How well do first-principles methods describe CdSeO3·H2O (Pnma)?

Volume. Calculations give 11.82 Å³/atom with r2SCAN+rVV10. In the lab it is 12.27 Å³/atom (293 K, diffraction).